Computed values

Calculations on W<sub>2</sub>Al [I4/mmm, No. 139] with DFT-PBEsol (remark: without LO-TO splitting) yield a highest Γ-point phonon frequency of 347 cm-1.
With DFT-PBEsol, we obtain for KAsF<sub>6</sub> [R-3, No. 148] (+3% axial strain in the [0001] direction) (remark: without LO-TO splitting) a highest Γ-point phonon frequency of 654 cm-1. Experimentally, unstrained KAsF6 (R-3) has a highest zone-centre phonon of 703 cm⁻¹ (powder, infrared absorption).